Computed values

| Compound | Symmetry | System | Theory | Largest atomic spin magnetic moment [μ_B] | measured |
|---|---|---|---|---|---|
| KMgNiO6I | P312 | +3.6% biaxial strain in the (0001) plane | PBEsol+U | 1.721 | - |
| V9W4As | #194 | - | DFT (PBE) | 0.000 | - |
| CeTe3 | - | two-dimensional crystal | r2SCAN+rVV10 | 0.839 | - |
| ReAg2Cl6 | #148 | (0001) biaxial strain, ε = -2.4% | MS2 | 2.301 | - |
| NaCr2F7 | #15 | - | PBE+U | 2.900 | - |
| SrLu2Mn2O7 | C2/m | - | PBE+U | 3.970 | - |
| EuPtGa | Pnma | - | PBE+U | 6.730 | - |
| CeAgSb2 | #129 | - | DFT (PBEsol) | 0.525 | ordered moment 0.33 μB (tetragonal ZrCuSi2 type, for Ce, neutron powder diffraction) |
| Hf3VO8 | #38 | - | DFT (PBE) | 1.031 | - |
| HfVO4 | #115 | - | LDA+U | 1.052 | - |
| W6Mo4Ni5 | P42/mnm | - | DFT (PBE) | 0.000 | - |
| Zr12Mn5Bi | Immm | - | DFT (PBE) | 0.200 | - |
| EuNaInHg | #129 | - | PW91 | 6.783 | - |
| PbCu3Cr4O12 | #148 | - | PBE+U | 2.820 | - |
| LiFeRhO4 | #74 | - | r2SCAN meta-GGA | 3.970 | - |
| Fe3GaO6 | #146 | (0001) biaxial strain, ε = +1% | DFT-LDA | 3.655 | - |